Simulation summary

Formula  Symmetry  Case  Functional  Remark  Result  observed
In2Sn7  P-31m, no. 162  ε_biax = -0.5% in the (0001) plane  TM  -  calculated band gap 0.0 eV  -
LaSeTeTl  R3m, no. 160  -  DFT (r2SCAN)  -  mean electron effective mass 1.13 electron masses  -
LaPdCuCd  R3m  -  hybrid DFT (HSE06)  -  formation energy -0.5 eV per atom  -
Hg2S2SeZn  Cmc21, no. 36  -  hybrid DFT (HSE06)  -  calculated band gap 1.0 eV  -
Pt2Mo-type Ni2V  -  ε_biax = +2.4% in the (001) plane  hybrid DFT (HSE06)  -  volume 11 Å³ per atom  unstrained Ni2V (Immm): volume 11.57 Å³/atom (diffraction)
Mg4MnSTe4  I-4  -  PET-OMat-S (machine-learned potential)  -  shear modulus (Hill average) 12.29 GPa; Young's modulus (Hill average) 33.29 GPa; elastic constant C11 50.38 GPa; elastic constant C12 29.67 GPa; elastic constant C13 33.46 GPa; elastic constant C33 47.60 GPa  -
Au2PRbSe4  I222, no. 23  ε_biax = +0.75% in the (001) plane  hybrid DFT (HSE06)  doubtful  mean electron effective mass 0.36 electron masses  -
Al2Ni4ScZr  P-6m2, no. 187  -  WC  -  calculated band gap 0.0 eV  -
ClCsO3  R3m, no. 160  -  MACE-MPA-0 (machine-learned potential)  -  volume 22 Å³ per atom  volume 19.67 Å³/atom (298 K, diffraction)
ordered Mg0.5Cd0.5Se  P4/mmm, no. 123  -  DFT (r2SCAN)  -  formation energy -1.0 eV per atom  -
C20H20AsF6O4S12  P-1, no. 2  pressurized to 1 GPa  r2SCAN+D3(BJ)  -  density of states within about 0.4 eV of the Fermi level 0.068 states/eV per atom  -
alpha-W  -  -1.5% [110] uniaxial strain  EAM (force field)  -  volume 15 Å³ per atom  unstrained W (Im-3m): volume 15.85 Å³/atom (298 K, diffraction)